First-principles data

* Tm, (001) film, about 8 Å thick, with Zr for the outermost Tm: HSE03 (remark: doubtful) net magnetic moment μ 1.11 Bohr magnetons per atom
* (110) Co2GaAl surface (No. 225), 4.0 Å thick film: DFT (PBEsol) net magnetic moment μ 0.34 Bohr magnetons per atom
* IrCo8 (No. 139): HSEsol net magnetic moment μ 1.82 Bohr magnetons per atom
* KCo2Se2 (I4/mmm): r2SCAN meta-GGA (remark: doubtful: it relaxed to a cell whose proportions differ from the given one's by over 8%) net magnetic moment μ 0.99 Bohr magnetons per atom
* Fe10Si, (100) thin film, thickness ~10 Å, Ni replacing the outermost Fe atoms: optB88-vdW net magnetic moment μ 1.98 Bohr magnetons per atom
* (110) TiRuFeAl surface (No. 216), 4.2 Å thick film: DFT-LDA net magnetic moment μ 0.37 Bohr magnetons per atom
* FeRh2In (No. 225): HSE12s net magnetic moment μ 1.25 Bohr magnetons per atom
* (010) MnFeS3 surface (No. 11), 6.5 Å thick film: HSE06 hybrid DFT net magnetic moment μ 1.00 Bohr magnetons per atom
* (111) L12 VPd3 surface, 6.6 Å thick film: HSE06 hybrid DFT net magnetic moment μ 0.57 Bohr magnetons per atom
* (010) PuOsB4 surface (No. 65), 4.7 Å thick film: DFT (PBEsol) (remark: not the ground state) net magnetic moment μ 0.66 Bohr magnetons per atom
* La3Fe2B2N3 (No. 139): HSE06 hybrid DFT net magnetic moment μ 0.36 Bohr magnetons per atom
* FeN2 (Pnnm), (010) surface, 4.6 Å film: TM net magnetic moment μ 0.45 Bohr magnetons per atom
* (11-20) IrCo4Ni3 surface (No. 156), 5.1 Å thick film: HSE06 hybrid DFT (remark: doubtful: the cells may be in different spin or electronic states, so their differences needn't come from the stated change) net magnetic moment μ 1.38 Bohr magnetons per atom
* FeNi2 (No. 63): r²SCAN+rVV10 net magnetic moment μ 1.47 Bohr magnetons per atom; vs measured: FeNi2 (alloy, Fm-3m): saturation moment per atom 1.444 μB (2 K, SQUID)
* KCrSeTe (No. 160): HISS net magnetic moment μ 0.75 Bohr magnetons per atom
* MnSbSe2Br (Pnma): r2SCAN meta-GGA (remark: not the ground state) net magnetic moment μ 1.00 Bohr magnetons per atom